Computed values

PBE predicts that cubic calcium zirconate [Pm-3m] (remark: doubtful) has an orientationally averaged effective hole mass (harmonic average) of 1.277 m0. MACE-MPA-0 (machine-learned potential) gives potassium hexaiodotellurate (K2TeI6) [Fm-3m] (remark: without LO-TO splitting) a highest-frequency Γ mode without LO–TO splitting of 153 cm^-1. PBE gives CoFe [Pm-3m] (remark: doubtful: it includes the strain energy of another functional's geometry) a structural energy difference relative to the I41/amd form of -120.3 meV per atom. SevenNet-0 (machine-learned potential) gives TaNb5N6 [Imm2] an incompressibility of 322 GPa. WC gives Sc2AlN3 [P-3m1] an orientationally averaged effective hole mass (harmonic average) of 0.435 m0. revPBE predicts that ordered ZnS0.5Se0.5 [P-4m2] (+2% (001) biaxial strain) has a theoretical VBM–CBM gap of 1.50 eV. PBEsol predicts that TaVO5 [Pm] has an average volume per atom of 12.3 Å³ per atom. When TaVO5 (Pnma) is measured, the volume is 16.19 Å³/atom (diffraction). PBE+rVV10L gives SnPbCl4 [P2/m] an orientationally averaged effective hole mass (harmonic average) of 1.206 m0. PBE0@PBE gives rock-salt lithium bromide a theoretical lowest direct band-gap energy E_dir of 7.072 eV. When it is measured, the band gap is 7.6 eV. BLYP gives a two-dimensional (2D) nanosheet of Bi2SeTe2 an average in-plane Young's modulus of the sheet of 55.09 N/m. PET-OMAD-S (machine-learned potential) gives silicon (Si) [Cmcm] (remark: doubtful: it includes the strain energy of another functional's geometry) a structural energy difference relative to the Pm-3m form of -8.76 meV per atom. PBE+D3(BJ) gives BiSbSe2I2 [P2_1/m] a formation energy per atom of -0.53 eV per atom. r2SCAN predicts that PbSi9 [R3m] (at 6 GPa) has an average volume per atom of 20.4 Å³ per atom. GLLB-SC gives aluminum sulfide (Al2S3) [R-3c] a theoretical lowest direct band-gap energy E_dir of 4.534 eV. As measured, Al2S3 (α, P61) has a band gap of 4.1 eV (300 K). PBEsol gives CoPd3 [Pm-3m] (on the lattice of Pd3Ir) a theoretical VBM–CBM gap of 0.00 eV. PBE gives Ga2AlP2Sb [P3m1] an incompressibility of 64 GPa.